Calculated properties

β-strontium carbodiimide (R-3m, #166) (under 4 GPa) was studied in PBEsol, where its volume equals 16.0 Å³/atom. Experiment gives SrCN2 (R-3m) at ambient pressure a volume of 17.12 Å³/atom (293 K, diffraction).
HfSn2Se6 (R-3) (at 2 GPa) was studied in r2SCAN+D3(BJ), where its volume equals 24.8 Å³/atom.
Within r2SCAN0, Cd6HgSeTe6 (R3m, #160) is found to have a volume of 33.9 Å³/atom.
Within HSE06, SbGaO2S (P4mm) is found to have a volume of 15.4 Å³/atom.
NiIr4 (R-3m, #166) was studied in r²SCAN, where its volume equals 13.6 Å³/atom.
ordered ScGa0.5Al0.5 (Fm-3m, #225) was studied in MS-B86bl, where its volume equals 19.3 Å³/atom.
YB (R-3m) was studied in r²SCAN, where its volume equals 17.2 Å³/atom.
Within PBEsol, In2Al3As3Bi2 (R3m, #160) is found to have a volume of 28.3 Å³/atom.